{"compound": "Y2C2IBr", "system": "ultrathin sheet", "method": "r2SCAN", "work function φ [eV]": 4.38}
{"compound": "PtCoO2 delafossite", "system": "(11-20) face, film 4.2 angstroms in thickness", "method": "LDA", "work function φ [eV]": 4.87}
{"compound": "GeSb2Te4", "space_group": "R3m", "system": "ultrathin sheet, 2 ML", "method": "LDA", "remark": "doubtful", "work function φ [eV]": 4.43}
{"compound": "CSi3", "space_group": "R3m", "system": "(11-20) face, film 10.0 angstroms in thickness", "method": "PBE", "work function φ [eV]": 4.62}
{"compound": "TaMo3Se8", "space_group": "Cm", "system": "ultrathin sheet, 1-layer", "method": "r2SCAN+D3(BJ)", "work function φ [eV]": 5.46}
{"compound": "TiMoGe2Si2", "space_group": "C2", "system": "(100) face, film 8.4 angstroms in thickness", "method": "PBEsol", "work function φ [eV]": 4.44}
{"compound": "HfSbCl", "space_group": "P3m1", "system": "ultrathin sheet, 2 ML", "method": "LDA", "remark": "doubtful", "work function φ [eV]": 4.22}
{"compound": "WMoSi4", "space_group": "C2/m", "system": "(100) surface, 15.7 Å film", "method": "PBEsol", "work function φ [eV]": 4.51}
{"compound": "NiCuAl3", "space_group": "P3m1", "system": "(11-20) face, film 6.1 angstroms in thickness", "method": "LDA", "work function φ [eV]": 4.70}
{"compound": "ScRuGe", "space_group": "P-62m", "system": "(10-10) face, film 11.9 angstroms in thickness", "method": "LDA", "work function φ [eV]": 4.16}
{"compound": "CuAl2-type FeSn2", "system": "(101) face, film 6.1 angstroms in thickness", "method": "r2SCAN", "remark": "not the ground state; doubtful", "work function φ [eV]": 4.23}
{"compound": "hcp Ni", "space_group": "P63/mmc", "system": "(10-10) surface, 17.2 Å film", "method": "r2SCAN", "work function φ [eV]": 4.73, "observed": "Ni (phase not stated): work function 5.15 eV (thermionic)"}
{"compound": "Ag3In", "space_group": "P-6m2", "system": "(11-20) face, film 6.1 angstroms in thickness", "method": "r2SCAN+SOC", "work function φ [eV]": 4.18}
{"compound": "LiSc2Pt", "space_group": "Fm-3m", "system": "(110) surface, 9.2 Å film", "method": "r2SCAN+rVV10", "work function φ [eV]": 3.85}
{"compound": "Sr2CuO3", "space_group": "Immm", "system": "(001) face, film 12.5 angstroms in thickness", "method": "PBE", "work function φ [eV]": 2.00}
{"compound": "CuH2", "space_group": "P42/mnm", "system": "(100) surface, 6.3 Å film", "method": "LDA", "work function φ [eV]": 5.42}
{"compound": "La", "system": "slab model of the (0001) surface, ~9 Å thick, outermost La replaced by Ca", "method": "PBEsol", "work function φ [eV]": 2.95}
{"compound": "Li4Ag2InBi", "space_group": "R3m", "system": "(11-20) face, film 11.6 angstroms in thickness", "method": "RPBE", "work function φ [eV]": 3.40}
{"compound": "Au3Cu", "system": "slab model of the (111) surface, ~9 Å thick, outermost Au replaced by Mg", "method": "PBEsol", "work function φ [eV]": 4.16}
{"compound": "TaP", "space_group": "P-6m2", "system": "(11-20) face, film 16.4 angstroms in thickness", "method": "PBEsol", "work function φ [eV]": 4.24}
{"compound": "HfZrVTe6", "space_group": "Cm", "system": "sheet, 1 layer", "method": "PBE+D3(BJ)", "work function φ [eV]": 4.86}
{"compound": "CsFe2As2", "space_group": "I4/mmm", "system": "(101) face, film 3.6 angstroms in thickness", "method": "PBEsol", "work function φ [eV]": 4.08, "observed": "CsFe2As2 (122-type iron arsenide, I4/mmm): work function 1.3 eV ((001) face, photoemission spectroscopy)"}
{"compound": "NiB", "space_group": "Cmcm", "system": "(001) surface, 7.5 Å film", "method": "PBEsol", "work function φ [eV]": 5.21}
{"compound": "TiTaCN", "space_group": "R3m", "system": "(11-20) surface, 4.6 Å film", "method": "BLYP", "work function φ [eV]": 3.27}